First-principles data

Formula  Space group  System  Theory  Remark  Calculated band gap [eV]  expt.
CaZnAs  C2/m  -  HSE12s  -  0.8  -
SrLa<sub>5</sub>Ag<sub>6</sub>  -  (010) slab, film thickness ~8 Å, {110}-oriented with respect to the parent cubic axes, Au in place of the outermost Ag  MS-PBEl  -  0.0  -
(11-20)-oriented wurtzite MnTe surface  -  8.9 Å thick film  optB86b-vdW  not the ground state  0.0  MnTe (P63mc): band gap 2.4 eV (film, UV-Vis absorption)
orthorhombic TiMn<sub>2</sub>Pt<sub>3</sub>  No. 65  -  PBEsol+DMFT  not the ground state  0.0  -
trigonal Zr<sub>3</sub>S<sub>5</sub>Te  No. 157  -  HISS  -  1.7  -
K2GeF6  Fm-3m  (110) surface, 11.6 Å film  GAM  -  6.3  -
Ba2SrS3  Immm  (100) surface, 11.0 Å film  vdW-DF3-opt2  -  1.6  -
RhNi3  Pm-3m  (111) surface, 4.1 Å film  vdW-DF-cx  -  0.0  -